At the r2SCAN shifted to the HSE06 gap level, LiSr₂ScB₄O₁₀ [P2₁/c] shows a refractive index at 589 nm (nearly perpendicular to the bc plane) of 1.66, a refractive index at 589 nm (along b) of 1.73 and a refractive index at 589 nm (at 10° from c) of 1.73.
At the r2SCAN+U level, MnHfF₆ [Fm3̄m] shows a volume of 17.4 Å³/atom.
At the r²SCAN level, V₄Fe₅Al [P4/mmm] shows a nearest neighbours (V–Fe) of 2.44 Å and a nearest neighbours (Fe–Al) of 2.55 Å.
At the r²SCAN level, MnIr7 [Fm-3m] shows a mean Bader basin volume (Mn) of 8.9 Å³ and a mean Bader basin volume (Ir) of 14.8 Å³.
At the r2SCAN+U level, Ba2Pr2Co4O11 [P2/m] shows an electrons per atom (filled shells, O 2p) of 5.1 and a band centre from the Fermi level (filled shells, O 2p) of -3.10 eV.
According to r²SCAN, Hf2RhGa2 [P4/mbm] has a permittivity at 633 nm (ε1) of 7.6 and a permittivity at 633 nm (ε2) of 17.
At the HSE level, BaAg₂RhCl₈ [P1̄] shows a calculated band gap of 0.00 eV.
According to r²SCAN, Zr4CuN2 [Cmcm] has a nearest neighbours (Zr–N) of 2.26 Å and a nearest neighbours (Zr–Cu) of 2.66 Å.
At the r²SCAN level, Ca₂Ge₃O₈ [C2/m] shows a r2SCAN gap without the coupling of 3.89 eV.
As measured, SrZnO2 (Pnma) has a band gap of 3.95 eV (nanostructure, optical absorption edge). At the r²SCAN level, SrZnO₂ [I4̄2d] shows a calculated band gap of 2.52 eV.
At the r²SCAN level, V₃Cr₈Al [P3m1] shows a field gradient Vzz (Al) of 0.17 ×10²¹ V/m², a field gradient's asymmetry (Al) of 0.00, a quadrupole coupling size (Al) of 0.605 MHz and a highest NQR line (Al) of 0.181 MHz.
At the r2SCAN+U level, Cs₂CoTeO₆ [C2/m] shows an other spins edge below the valence band top of 0.05 eV and an other spins edge above the conduction band bottom of 0.06 eV.
At the r²SCAN level, Ti₂Pd₂AlSb [I4̄2d] shows an energy above hull of 59 meV/atom, a cohesive energy of 4.61 eV/atom, a density of 6.78 g/cm³ and a formation energy with spin-orbit coupling of -0.657 eV/atom.
At the r²SCAN level, Pt₃Zn₈ [C2/m] shows a width of hyperbolic range of 0.00 eV and a mean interband ε2 from 800 to 2500 nm of 38.
According to r²SCAN, Rh4PtGa [Cmmm] has a resistivity times mean free path along worst axis of 11.7 ×10⁻¹⁶ Ω m².
According to r²SCAN, cubic Laves phase ZrIr₂ has a mean Bader charge (Zr) of 1.73 e and a mean Bader charge (Ir) of -0.87 e.
At the r²SCAN level, CaTiIr₂Ga [I4̄m2] shows an electrons per atom (filled shells, Ti 3d) of 2.8, a band centre from the Fermi level (filled shells, Ti 3d) of -2.34 eV, an electrons per atom (filled shells, Ir 5d) of 8.2, a band centre from the Fermi level (filled shells, Ir 5d) of -2.94 eV, an electrons per atom (filled shells, Ga 4s) of 1.3 and a band centre from the Fermi level (filled shells, Ga 4s) of -7.19 eV.
At the r²SCAN level, TlY(SO₄)₂ [P3̄m1] shows a r2SCAN gap without the coupling of 5.51 eV.
According to r²SCAN, Y₂AlSn₂ [Immm] has an interband ε2 (0.5 eV) of 28, an interband ε2 (0.75 eV) of 20, an interband ε2 (1 eV) of 20, an interband ε2 (1.25 eV) of 20, an interband ε2 (1.5 eV) of 19 and an interband ε2 (2 eV) of 15.
According to r²SCAN, TiCrSi [Pnma] has a net moment of 0.00 μB/atom.
According to r²SCAN, Ba₄Pt₂Ga₃ [C2/m] has a unscreened plasma energy of free electrons of 2.72 eV, a least unscreened plasma energy over polarisations of 1.95 eV, a lowest plasmon of 9.80 eV, a plasmonic quality −ε1/ε2 at 633 nm of 0.34, a sunlight absorbed by an opaque piece of 45 % and a daylight through a 10 nm film of 38 %.
According to r²SCAN, La₇CoPt₄ [Cm] has a mean Bader basin volume (La) of 25.6 Å³, a mean Bader basin volume (Co) of 26.2 Å³ and a mean Bader basin volume (Pt) of 35.1 Å³.
According to r²SCAN, V₈Al₃ [C2/m] has a states at the Fermi level of 0.85 per eV per atom.
According to r²SCAN, RuZn5 [Immm] has a wavelength (dip in reflectance) of 570 nm and a reflectance (dip in reflectance) of 41 %.